First-principles data

Crystal & Symmetry & Case & experiment & Functional & Remark & Result \\
\hline
TaW2Ge & P4/nmm, no. 129 & - & - & r2SCAN & - & crystallographic density Dx 15.96 g/cm³; crystal binding energy relative to isolated atoms 6.99 eV atom⁻¹; D(EF) 0.328 per eV per atom \\
germanium & - & - & surface energy 1.06 J/m² ({111} implied) & r²SCAN+rVV10 & - & elongation of the equilibrium crystal shape 1; degree of flatness of the equilibrium particle shape 1; weighted surface energy γ̄ (Wulff shape) 1.29 J m-2; formation energy of a 5 nm nanoparticle 0.222 eV atom⁻¹; ECS sphericity 0.98 \\
GdScO3 & Pnma & - & - & HSE06 & - & computed smallest direct gap 6.19 eV; computed band gap including spin-orbit coupling 6.16 eV \\
Sr2MgMoO6 & I4/m & element: O & - & r2SCAN & - & surface oxygen vacancy formation energy 4.21 eV \\
Nb2MnAl3 & P63/mmc & - & - & r2SCAN & - & crystallographic density Dx 5.73 g/cm³; energy relative to competing phases -29 meV per atom; crystal binding energy relative to isolated atoms 4.88 eV atom⁻¹; D(EF) 0.51 per eV per atom \\
CaCoNiSi2 & I-4m2, no. 119 & - & - & r2SCAN & - & heat of formation -0.60 eV atom⁻¹ \\
Cs2CaSiTe4 & I-42m, no. 121 & - & - & r²SCAN+rVV10 & - & shear modulus G 7 GPa; Young's modulus 18 GPa \\
BeAl2SiN4(110) slab & Pc, no. 7 & - & - & r2SCAN & may be polar & surface energy σ 2.38 J m-2 \\
Zr2Co3Ga & P6_3/mmc, no. 194 & - & - & PBEsol & - & bulk modulus K 184 GPa \\
BaThCuZnSi2 & P3m1 & - & - & r2SCAN & - & bulk modulus K 73 GPa \\
Mg3HgB6O13 & Cmc2_1, no. 36 & - & - & r²SCAN+U, scaled to measurement & - & photoluminescence (PL) emission energy of divalent manganese from r2SCAN with a Hubbard U correction 2.28 eV \\
ordered Ta0.5Nb0.5 & P4/nmm, no. 129 & - & - & r2SCAN & - & crystallographic density Dx 12.62 g/cm³; energy relative to competing phases 2 meV per atom; crystal binding energy relative to isolated atoms 7.20 eV atom⁻¹; D(EF) 1.28 per eV per atom \\
Zr5CTe3 & Pnma, no. 62 & - & - & r2SCAN & - & crystallographic density Dx 5.78 g/cm³; energy relative to competing phases 81 meV per atom; crystal binding energy relative to isolated atoms 5.65 eV atom⁻¹; D(EF) 0.65 per eV per atom \\
Sr2CaNi4 & R-3m, no. 166 & - & - & r²SCAN+rVV10 & - & magnetic moment per atom 0.00 μ_B/atom \\
NiBi3 & Pnma, no. 62 & - & formation enthalpy -8.001 kJ/mol (298.15 K, solution calorimetry in liquid Bi) & r2SCAN & - & heat of formation 0.03 eV atom⁻¹ \\
Nb5Co & Cmmm, no. 65 & hydrogen at an interstitial site & - & r2SCAN & - & change in the cell's net magnetic moment due to a single hydrogen interstitial 0.00 μ_B \\
YGe & Cmcm, no. 63 & - & - & r2SCAN & - & heat of formation -0.95 eV atom⁻¹ \\
Hf12Ti35Si & Amm2 & - & - & r2SCAN & - & magnetic moment per atom 0.00 μ_B/atom \\
Nd2O3 & R-3c & O vacancy & - & the study of a defect in HSE06 (with r²SCAN's lattice and size correction) & 4f levels left out & HSE06 donor charge transition level below the conduction band minimum 1.19 eV; defect acceptor ionization energy EA − EV calculated with HSE06 4.96 eV; HSE06-calculated depth of the deepest anion vacancy defect level, measured from the nearer of the VBM and CBM 2.24 eV \\
CsTl3F4 & Pm & (001) surface & - & r²SCAN+rVV10 & - & surface energy σ 0.28 J m-2 \\
Sc6IrO12 & R-3 & - & - & r2SCAN & - & cell volume per atom 11.3 A^3/atom \\
LiNiBi(101) slab & Pnma, no. 62 & - & - & RPBE & - & RPBE adsorption energy of H -0.25 eV \\
Y2Cu2O2(OH)SeS & P-3m1, no. 164 & - & - & r²SCAN+D4 & - & crystallographic density Dx 5.12 g/cm³; D(EF) 0.269 per eV per atom \\
ZrNi4Sb2 & P4_2/mnm, no. 136 & carbon at an interstitial site & - & LDA & - & Eb of one added C atom -1.68 eV; partial atomic volume of a single added C atom 9.0 Å3; change in the cell's net magnetic moment due to a single carbon interstitial 0.00 μ_B \\